DFT results

DFT (LDA) run on K2Se3 in #36, -3% (010) biaxial strain (remark: without LO-TO splitting) finished: top optical phonon = 237 cm-1
PBE+D3(BJ)-ATM run on YScSi2O7 in #5, uniaxially strained by -1% along [100] finished: volume = 12.2 Å³/atom
RPBE run on MgCdW2O8 in #3 (remark: doubtful: it includes the strain energy of another functional's geometry) finished: energy of formation = -1.99 eV/atom
MACE-MPA-0 (machine-learned potential) run on pentlandite Co9S8, +1.5% biaxial (110) strain at constant perpendicular cell length finished: energy relative to the unstrained cell = 6.089 meV/atom, mean in-plane stress, positive in tension = 4.524 GPa
RPBE run on CoNiSi4 in P4/nmm, +1.8% shear strain between [001] and [100] finished: density of states within about 0.4 eV of the Fermi level = 0.224 states/eV per atom, energy relative to the unstrained cell = 1.327 meV/atom, shear stress = 1.750 GPa
DFT-PBEsol run on VIr2NbO8 in #44 finished: calculated smallest direct gap = 0.327 eV
MACE-MPA-0 (machine-learned potential) run on LiCrAsBr in #156 finished: energy of formation = -0.56 eV/atom
PET-OMAD-S (machine-learned potential) run on W3Mo in #10 finished: volume = 15.6 Å³/atom
PBE+D3(BJ) run on Sb2Se3 in Pnma, +2% biaxial strain in the (100) plane finished: lattice constant a = 11.48 Å, lattice constant b = 4.067 Å, lattice constant c = 11.55 Å, density = 5.915 g/cm³, mean distance to the nearest neighbour = 2.686 Å, shortest distance from Sb to its first shell of neighbours = 2.631 Å; vs observed: Sb2Se3 (orthorhombic, Pnma): a = 11.775, b = 3.975, c = 11.626 Å (300 K, Pnma setting, powder XRD, on the paper's own axes); unstrained Sb2Se3 (orthorhombic, Pnma): density = 5.81 g/cm³
HSE06@PBE run on WMoO6 in #99 finished: calculated smallest direct gap = 1.785 eV
DFT-PBEsol run on Pb2HfTiO6 in #38 finished: volume = 13.3 Å³/atom
MACE-MPA-0 (machine-learned potential) run on CuMnSb in #119 finished: energy of formation = 0.05 eV/atom
MACE-MPA-0 (machine-learned potential) run on PbLa2TiO6 in R-3 finished: energy of formation = -2.96 eV/atom
DFT (LDA) run on Sb2Te3 in #62, +3% (100) biaxial strain (remark: doubtful) finished: hole mass (harmonic mean over directions) = 0.299 m_e; vs observed: unstrained Sb2Te3 (R-3m): hole mass = 0.34 m_e (lower valence band, pocket principal axis m2)
PBEsol+U run on pyrophanite (MnTiO3) in R-3 finished: net moment = 0.00 μB/atom
DFT (LDA) run on MnS2 in Pa-3 finished: density of states within about 0.4 eV of the Fermi level = 0.767 states/eV per atom, spin polarisation near the Fermi level = -88.40 %, largest spin moment on one atom = 1.044 μB; vs observed: MnS2 (pyrite, Pa-3): ordered moment = 5 μB (for Mn)